Computed values

We ran r²SCAN+rVV10 on rhombohedral FeBr3 (iron(III) bromide) (R-3, no. 148) (P = 0.5 GPa) and found that its cell parameter a is 6.375 Å, its unit-cell parameter c is 17.99 Å, its mass density is 4.650 g/cc, its mean nearest-neighbor separation is 2.529 Å, its shortest Fe–neighbor distance in the first coordination shell is 2.529 Å and its longest Fe bond length in the first coordination shell is 2.533 Å. Experiment gives FeBr3 (hexagonal, R-3) at ambient pressure a density of 4.5 g/cm³. Experiment gives FeBr3 (α-TiCl3 type, R-3) at ambient pressure a = 6.42, c = 18.4 Å (X-ray diffraction).

When Ti6AgIn (Pm-3) (at 1.5 GPa) is calculated with DFT (r2SCAN), the cell parameter a is 5.152 Å, the mass density is 6.192 g/cc, the mean nearest-neighbor separation is 2.615 Å and the average distance from the Ag site to its 12 nearest neighbors is 2.869 Å.

When rhombohedral AlGaIn2Se6 (R3m, no. 160) (uniaxial [11-20] strain of -0.75%) is calculated with r²SCAN+D3(BJ), the cell parameter a is 3.917 Å, the unit-cell parameter c is 57.47 Å, the mass density is 5.247 g/cc, the mean nearest-neighbor separation is 2.485 Å, the shortest Ga–neighbor distance in the first coordination shell is 2.340 Å and the longest Ga bond length in the first coordination shell is 2.490 Å.

We ran DFT (PBEsol) on orthorhombic CdMnSSe (Pmm2, no. 25) (spin-paired calculation) and found that its cell parameter a is 3.818 Å, its b is 3.729 Å, its unit-cell parameter c is 11.57 Å, its mass density is 5.611 g/cc and its mean nearest-neighbor separation is 2.330 Å.

When cubic Ba2ZnWO6 (barium zinc tungstate) (Fm-3m, no. 225) is calculated with DFT (PBEsol), the cell parameter a is 8.089 Å, the mass density is 7.779 g/cc and the mean nearest-neighbor separation is 2.135 Å. As measured, it has a = 8.118 Å (diffraction).

When monoclinic BaCuSe3Sn (P21/m, no. 11) (biaxial ε∥ = -2%, (010) plane) is calculated with DFT (r2SCAN), the cell parameter a is 8.731 Å, the b is 4.250 Å, the unit-cell parameter c is 8.893 Å, the mass density is 5.821 g/cc, the mean nearest-neighbor separation is 2.691 Å and the shortest Se–neighbor distance in the first coordination shell is 2.407 Å.

When trigonal Pb5Se6Sn (P-3m1, no. 164) (uniaxial [0001] strain of +2%) is calculated with hybrid DFT (HSE06), the cell parameter a is 4.316 Å, the unit-cell parameter c is 21.72 Å, the mass density is 7.717 g/cc, the mean nearest-neighbor separation is 3.074 Å, the shortest Sn–neighbor distance in the first coordination shell is 3.032 Å and the longest Sn bond length in the first coordination shell is 3.032 Å.

We ran DFT (r2SCAN) on monoclinic Ag5CuSn2 (Pm, no. 6) (uniaxial [001] strain of -1.5%) and found that its cell parameter a is 5.140 Å, its b is 4.763 Å, its unit-cell parameter c is 5.888 Å, its mass density is 9.681 g/cc, its mean nearest-neighbor separation is 2.878 Å and its shortest Ag–neighbor distance in the first coordination shell is 2.845 Å.

We ran DFT (r2SCAN) on tetragonal Cu3VO4 (copper(I) vanadate) (I-42m, no. 121) and found that its cell parameter a is 4.542 Å, its unit-cell parameter c is 8.940 Å, its mass density is 5.502 g/cc and its mean nearest-neighbor separation is 1.863 Å.

We ran DFT (r2SCAN) on TlCuO2 (P63/mmc) and found that its cell parameter a is 3.476 Å, its unit-cell parameter c is 11.72 Å, its mass density is 8.117 g/cc, its mean nearest-neighbor separation is 1.935 Å, its shortest O–neighbor distance in the first coordination shell is 1.815 Å and its longest O bond length in the first coordination shell is 1.815 Å.

When triclinic Fe2LaO12Sr3Ta2 (P1, no. 1) (spin-paired calculation) is calculated with DFT (r2SCAN), the cell parameter a is 5.520 Å, the b is 5.538 Å, the unit-cell parameter c is 7.797 Å, the mass density is 7.436 g/cc and the mean nearest-neighbor separation is 2.071 Å.

We ran DFT (r2SCAN) on Ag2Te3 (Immm) and found that its cell parameter a is 3.265 Å, its b is 8.787 Å, its unit-cell parameter c is 10.05 Å, its mass density is 6.894 g/cc and its mean nearest-neighbor separation is 2.799 Å.

We ran DFT (r2SCAN) on Sn4Ge7C5 (Pm) and found that its cell parameter a is 5.410 Å, its b is 3.197 Å, its unit-cell parameter c is 17.26 Å, its mass density is 5.810 g/cc, its mean nearest-neighbor separation is 2.056 Å and its β angle of the conventional unit cell is 92.60 deg.

We ran DFT (r2SCAN) on NiAl3 (Pmmm) (-0.8% biaxial strain in the (010) plane) and found that its cell parameter a is 2.743 Å, its b is 3.652 Å, its unit-cell parameter c is 5.438 Å, its mass density is 4.257 g/cc, its mean nearest-neighbor separation is 2.603 Å and its shortest Ni–neighbor distance in the first coordination shell is 2.615 Å. In the lab, unstrained NiAl3 (Pnma) shows a density of 3.957 g/cm³ (X-ray).

When orthorhombic Pt3Ti2 (Cmcm, no. 63) (uniaxial [001] strain of +1.6%) is calculated with DFT (r2SCAN), the cell parameter a is 14.15 Å, the b is 4.725 Å, the unit-cell parameter c is 4.708 Å, the mass density is 14.37 g/cc, the mean nearest-neighbor separation is 2.633 Å and the shortest Pt–neighbor distance in the first coordination shell is 2.610 Å.

When monoclinic Ag2F4O2Ru (C2/m, no. 12) is calculated with DFT (PBEsol), the cell parameter a is 9.988 Å, the b is 5.605 Å, the unit-cell parameter c is 5.412 Å, the mass density is 5.409 g/cc, the mean nearest-neighbor separation is 1.909 Å and the β angle of the conventional unit cell is 120.6 deg.